DFT results

Calculations on Hf$_{3}$PdCoAgAl$_{3}$ [P-6, #174] with PET-OMat-S (machine-learned potential) yield a bulk modulus of 126 GPa.
Calculations on La$_{2}$CoPtC [P4/mmm, #123] (constrained to the La$_{2}$CoAuC lattice) with HSE06 (remark: doubtful) yield a bulk modulus of 57 GPa.
Calculations on C$_{20}$H$_{12}$N$_{4}$S$_{4}$ [C2/c, #15] with HSE06+D3(BJ) (remark: doubtful: the cell isn't fully relaxed) yield a bulk modulus of 11 GPa.
With PBEsol, we obtain for V$_{4}$CuTe$_{8}$ [F-43m, #216] a bulk modulus of 59 GPa.
Calculations on Hf$_{2}$Zr$_{2}$RuRh$_{3}$ [P1, #1] with MACE-MPA-0 (machine-learned potential) yield a bulk modulus of 156 GPa.
Calculations on Y$_{2}$SnTe$_{4}$ [Cm, #8] with PET-OMat-S (machine-learned potential) yield a bulk modulus of 29 GPa.
Calculations on Cd$_{5}$SeTe$_{4}$ [I-4m2, #119] with CAM-B3LYP yield a bulk modulus of 44 GPa.
Calculations on C$_{4}$H$_{12}$F$_{4}$O$_{2}$Te$_{2}$Sn$_{2}$ [P-1, #2] with SevenNet-0+D3(BJ) (machine-learned potential) yield a bulk modulus of 13 GPa.
Calculations on VNi$_{3}$Se$_{4}$ [Imm2, #44] with PET-OMat-S (machine-learned potential) yield a bulk modulus of 40 GPa.
With r2SCAN, we obtain for PdHgIn$_{4}$ [P4/mmm, #123] a bulk modulus of 58 GPa.
Calculations on HfMnIrGe [F-43m] with r2SCAN yield a bulk modulus of 221 GPa.
Calculations on PtAuAs$_{2}$ [P-3m1, #164] with LDA yield a bulk modulus of 128 GPa.
With r2SCAN, we obtain for LiHfRhPb [F-43m, #216] a bulk modulus of 129 GPa.
Calculations on AgCo7 [P-6m2] with SevenNet-l3i5 (machine-learned potential) yield a bulk modulus of 182 GPa.
With HSE06, we obtain for cuprous aluminum tetrabromide (CuAlBr$_{4}$) [I-4, #82] (constrained to the CuGaBr$_{4}$ lattice) a bulk modulus of 5 GPa.
Calculations on Ti3ZrBi2P2 [P3m1] with PBEsol yield a bulk modulus of 115 GPa.
Calculations on Sb4Te2S [R-3m] with LDA yield a bulk modulus of 49 GPa.
Calculations on Mo$_{3}$Pt$_{5}$ [Pbam, #55] with MEAM (force field) yield a bulk modulus of 260 GPa.
Calculations on MoAsF$_{6}$ [R-3, #148] with MACE-MPA-0 (machine-learned potential) yield a bulk modulus of 29 GPa.
Calculations on CsHgInCl$_{6}$ [P312, #149] with HSE06 yield a bulk modulus of 19 GPa.
Calculations on AuCo$_{2}$InSn$_{4}$ [P-3m1, #164] with MACE-MPA-0 (machine-learned potential) yield a bulk modulus of 81 GPa.
Measurements on CaV2O6 (C2/m) find a bulk modulus of 49.1 GPa (powder, high-pressure synchrotron X-ray diffraction). Calculations on calcium metavanadate (CaV$_{2}$O$_{6}$) [P-31m, #162] with MACE-MPA-0 (machine-learned potential) yield a bulk modulus of 103 GPa.
Calculations on SrScNi$_{2}$Ga$_{2}$ [P-3m1, #164] with PBEsol yield a bulk modulus of 73 GPa.
Calculations on Fr$_{2}$HfH$_{6}$ [P-3m1, #164] with PBEsol yield a bulk modulus of 15 GPa.
With PET-MAD-S 1.6 (machine-learned potential), we obtain for In2Ga2Sb3As [Pm] a bulk modulus of 48 GPa.
With PBEsol, we obtain for Co$_{4}$ZnGa$_{3}$ [P4/mmm, #123] a bulk modulus of 197 GPa.
Calculations on MgMnCuPt [F-43m, #216] with HSE06 (remark: not the ground state) yield a bulk modulus of 107 GPa.
Calculations on Na$_{2}$ThAs$_{2}$ [P-3m1, #164] with PBEsol yield a bulk modulus of 45 GPa.
With r2SCAN, we obtain for Ag$_{5}$Cu$_{2}$ [I4/mmm, #139] a bulk modulus of 114 GPa.
With CHGNet 0.3.0 (machine-learned potential), we obtain for BaCoNi$_{3}$O$_{8}$ [R-3m, #166] (constrained to the CaCoNi$_{3}$O$_{8}$ lattice) a bulk modulus of 164 GPa.
With SevenNet-0 (machine-learned potential), we obtain for NbCo$_{3}$Al$_{2}$ [P4/mmm, #123] a bulk modulus of 197 GPa.
When NbAs (I41md) is measured, the bulk modulus is 180 GPa (tetragonal, high-pressure XRD). Calculations on niobium monoarsenide (NbAs) [I4$_{1}$md, #109] with SevenNet-l3i5 (machine-learned potential) yield a bulk modulus of 178 GPa.